1. Li2GeMn3O8 (space group Cmc21): PBE+U volume 10.1 Å³ per atom
2. SnPbSTe (space group R3m): MACE-MPA-0 (machine-learned potential) volume 33.9 Å³ per atom
3. rhombohedral ScGaN2 (space group R3m): PBE volume 13.3 Å³ per atom
4. trigonal GeBi3SbSe7 (space group P3m1): rev-vdW-DF2 volume 27.5 Å³ per atom
5. trigonal iridium ditelluride: PBE+D3(BJ) volume 23.7 Å³ per atom [experimental value: IrTe2 (C2): volume = 23.77 Å³/atom (100 K, diffraction)]
6. rhombohedral Ag2BrI (space group R3m): GFN1-xTB (tight binding) volume 33.9 Å³ per atom
7. rhombohedral WTiCN (space group R3m): PBEsol volume 9.9 Å³ per atom
8. monoclinic Mg2CdZnTe4 (space group Cm): PBEsol+D3(BJ) volume 31.5 Å³ per atom
9. orthorhombic Sb3O7F (space group Cmmm), +1% (010) biaxial strain: PBE volume 12.7 Å³ per atom
10. orthorhombic PdAuSn8 (space group C222), +3% (100) biaxial strain: PET-OMAD-S (machine-learned potential) volume 24.9 Å³ per atom
11. cubic AlB3P4 (space group P-43m): PBEsol volume 13.7 Å³ per atom
12. Ti4AlSi3 (space group Pm), -0.8% biaxial strain in the (010) plane: PBEsol volume 14.9 Å³ per atom